Simulation summary

FeMoO3 (R3c) by r²SCAN+U => mass density 5.96 g/cm3, energy above the lowest-energy combination of other phases 27 meV atom⁻¹
PrNdW2N6 (R3) by r²SCANh (remark: without LO-TO splitting) => top zone-centre optical mode 1008 1/cm
Sc2Pt2SnTe (I-42d) by r2SCAN meta-GGA => E_form -1.23 eV atom⁻¹
(20-1) SnAs surface (C2/m) by r²SCAN+rVV10 => surface formation energy 0.20 J/m2
calcite-type LuBO3 by PBE0 => V/N 11.4 Å3/atom; vs measured: volume 11.31 Å³/atom (diffraction)
NaGdTaNbO7 (Imma) by r2SCAN meta-GGA => max. atomic moment 6.80 μB, volume magnetization μ0M 0.00 T, E(lowest non-FM order) − E(FM) -2 meV per magnetic atom
GdFePd6 (Fm-3m) by r2SCAN meta-GGA => modulus of elasticity in shear 57 GPa, E 152 GPa
Re3CoOs (Pmma) by r2SCAN meta-GGA => E_form -0.03 eV atom⁻¹
TlBO2 (R-3) by DD-RSH-CAM with spin-orbit coupling => computed energy gap 5.11 eV
Ti2GeSi3 (C2221) by r2SCAN meta-GGA => mass density 4.84 g/cm3, energy above the lowest-energy combination of other phases 65 meV atom⁻¹, cohesive energy 5.02 eV atom⁻¹, N(EF) 0.36 per eV per atom
CoSi3 (Im-3) by r2SCAN meta-GGA => TD-DFT reflectivity R at λ = 58.4 nm 9.6 %, TD-DFT reflectivity R at λ = 30.4 nm 0.28 %, inverse absorption coefficient α⁻¹ at 58.4 nm from time-dependent density functional theory 28.5 nm, inverse absorption coefficient α⁻¹ at 30.4 nm from time-dependent density functional theory 71.8 nm
ordered W0.75Mo0.25Te2 (P6_3/mmc), start: r²SCAN, carriers: electrons by G0W0@r²SCAN, with spin-orbit coupling where it matters, averaged at 300 K, over all directions => mean G₀W₀ electron effective mass 0.59 mₑ
(11-1) ordered MnGe0.25Si0.75 surface (Pm) by r2SCAN meta-GGA => surface formation energy 1.43 J/m2
Al2SiAs2Se2 (P-42m) by r²SCAN+rVV10 => E_form -0.55 eV atom⁻¹
(001) MgSb2Se2S2 surface (Pnma) by r2SCAN meta-GGA => IP 5.94 eV
Ba3Bi4O12 (P4/mmm) by PBE0 => E_form -1.55 eV atom⁻¹
(010) Sm2B4O9 surface (P-1) by r2SCAN meta-GGA => surface formation energy 0.96 J/m2
Bi4Sn7Te13 (P-1) by r²SCAN+rVV10 => B0 34 GPa
Y4CoN5 (Immm) by r2SCAN meta-GGA => mass density 6.01 g/cm3, energy above the lowest-energy combination of other phases 28 meV atom⁻¹, cohesive energy 6.06 eV atom⁻¹, N(EF) 0.02 per eV per atom
Hf2Ir4InSn (P4/mmm) by r2SCAN meta-GGA => E_form -0.65 eV atom⁻¹
(010) B2O3 surface (Imm2) by r2SCAN meta-GGA => surface formation energy 0.47 J/m2; vs measured: B2O3 (phase not stated): mean surface energy 0.096 J/m² (solid)
(0001) LaInO3 surface (R-3) by r2SCAN meta-GGA => surface formation energy 1.02 J/m2
RuAl3 (I4/mmm) by r2SCAN meta-GGA => mass density 5.34 g/cm3, energy above the lowest-energy combination of other phases 128 meV atom⁻¹, cohesive energy 4.74 eV atom⁻¹, N(EF) 0.33 per eV per atom
BiMgCdAlTe2 (P6_3mc) by G0W0@r²SCAN (with r²SCAN's spin-orbit coupling added) => computed minimum direct band gap (G0W0+SOC) 0.73 eV, computed difference between the direct and fundamental band gaps (G0W0+SOC) 0.00 eV